Task: estimate the DFT (PBEsol) result for LuCuO3 in R-3c.
Answer: formation energy from the elements -2.01 eV/atom

Q: What does rev-vdW-DF2 give for La2Pd2ZnSn in Pmc2_1, No. 26 (remark: doubtful: it includes the strain energy of another functional's geometry)?
A: The formation energy from the elements is -0.76 eV/atom.

Q: What does MACE-MPA-0 (machine-learned potential) give for Fe10Si in C2/m, No. 12?
A: The formation energy from the elements is -0.10 eV/atom.

Q: What does MACE-MPA-0+D3(BJ) (machine-learned potential) give for Sb4S3SeTe2 in R3m, No. 160?
A: The formation energy from the elements is -0.25 eV/atom.

Q: What does r2SCAN meta-GGA give for MgCd3Se2Te2 in Cm, No. 8?
A: The formation energy from the elements is -0.81 eV/atom.

Task: estimate the DFT-LDA result for Zn3Ru2OsF18 in P3, No. 143 (remark: doubtful: it includes the strain energy of another functional's geometry).
Answer: formation energy from the elements -2.20 eV/atom

Q: What does HSE06 hybrid DFT give for Fe3Ga2 in R-3m, No. 166 (remark: doubtful: it includes the strain energy of another functional's geometry)?
A: The formation energy from the elements is -0.02 eV/atom.

Q: What does DFT (PBEsol) give for Zr2NbBi in P4/mmm?
A: The formation energy from the elements is -0.24 eV/atom.

Task: estimate the MACE-MPA-0 (machine-learned potential) result for RhCo4Pt3 in C2/m, No. 12.
Answer: formation energy from the elements -0.01 eV/atom

Q: What does MS1 give for Hf3MoS4Te2Se2 in Cm, No. 8 (remark: doubtful: it includes the strain energy of another functional's geometry)?
A: The formation energy from the elements is -1.02 eV/atom.

Task: estimate the PET-OMAD-S (machine-learned potential) result for HfCuZn in P-62m, No. 189.
Answer: formation energy from the elements -0.24 eV/atom

Q: What does SCAN give for MgBe3Cd2Se6 in P1, No. 1 (remark: doubtful: it includes the strain energy of another functional's geometry)?
A: The formation energy from the elements is -0.89 eV/atom.

Q: What does HSE06+D3(BJ) give for Pt2PdSe6 in P-31m, No. 162?
A: The formation energy from the elements is -0.43 eV/atom.

Q: What does r2SCAN+rVV10 give for Ti2ZrMoTe8 in P2/m, No. 10 (remark: not the ground state)?
A: The formation energy from the elements is -0.70 eV/atom.

Task: estimate the MACE-MPA-0 (machine-learned potential) result for La4CuPdSn8 in Cm, No. 8.
Answer: formation energy from the elements -0.68 eV/atom

Q: What does DFT (PBEsol) give for PtNiAl3 in P2_1/m, No. 11?
A: The formation energy from the elements is -0.80 eV/atom.

Task: estimate the MACE-MPA-0 (machine-learned potential) result for Pd4Ag3Ga in I4/mmm, No. 139.
Answer: formation energy from the elements -0.24 eV/atom

Q: What does TM give for Sb5Se8 in F-43m, No. 216 (remark: doubtful: it includes the strain energy of another functional's geometry)?
A: The formation energy from the elements is -0.17 eV/atom.

Q: What does r2SCAN meta-GGA give for potassium niobate in R-3, No. 148?
A: The formation energy from the elements is -2.79 eV/atom.
Experiment gives KNbO3 (orthorhombic perovskite, Amm2) a formation enthalpy of -1336 kJ/mol, or -2.769 eV/atom (powder, 298 K, oxide melt solution calorimetry with thermochemical cycle).

Q: What does r2SCAN+SOC give for SrRhAs in P6_3/mmc, No. 194 (remark: doubtful: it includes the strain energy of another functional's geometry)?
A: The formation energy from the elements is -0.93 eV/atom.

Task: estimate the r2SCAN meta-GGA result for V9Te5Se3 in P1, No. 1 (remark: doubtful: it includes the strain energy of another functional's geometry).
Answer: formation energy from the elements -0.49 eV/atom

Task: estimate the r2SCAN+rVV10 result for In2AlGa3As4Sb2 in P1, No. 1.
Answer: formation energy from the elements -0.34 eV/atom

Task: estimate the MACE-MPA-0+D3(BJ) (machine-learned potential) result for Mg2Cd2HgSeTe4 in Cm.
Answer: formation energy from the elements -0.52 eV/atom

Q: What does DFT (PBEsol) give for Zn4AlIn3N4O4 in P1, No. 1?
A: The formation energy from the elements is -0.93 eV/atom.

Task: estimate the HSE06+D3(BJ) result for TaNbMoWSe8 in Pm, No. 6 (remark: doubtful: it includes the strain energy of another functional's geometry).
Answer: formation energy from the elements -0.80 eV/atom

Q: What does PET-OMAD-S (machine-learned potential) give for LaPtAlSi2 in I4mm, No. 107?
A: The formation energy from the elements is -0.84 eV/atom.

Task: estimate the HSE06 hybrid DFT result for Zr3O2 in R-3c, No. 167 (remark: doubtful: it includes the strain energy of another functional's geometry).
Answer: formation energy from the elements -2.23 eV/atom

Task: estimate the r2SCAN meta-GGA result for dibarium trisilicate in P2_1/c, No. 14.
Answer: formation energy from the elements -3.20 eV/atom
Measurements on it find a formation enthalpy of -1002.5 kcal/mol (298 K).

Task: estimate the MACE-MPA-0 (machine-learned potential) result for Ta8CoNi3Al12 in R-3m, No. 166.
Answer: formation energy from the elements -0.44 eV/atom

Q: What does revTPSS give for Al2B4AsP3Sb2 in Cm, No. 8 (remark: doubtful: it includes the strain energy of another functional's geometry)?
A: The formation energy from the elements is 0.04 eV/atom.

Q: What does vdW-DF-cx give for Cu4SiGeSe6 in Cm, No. 8 (remark: doubtful: it includes the strain energy of another functional's geometry)?
A: The formation energy from the elements is -0.14 eV/atom.

Task: estimate the HSE06 hybrid DFT result for HfPdCuSi2 in I-4m2, No. 119 (remark: doubtful: it includes the strain energy of another functional's geometry).
Answer: formation energy from the elements -0.67 eV/atom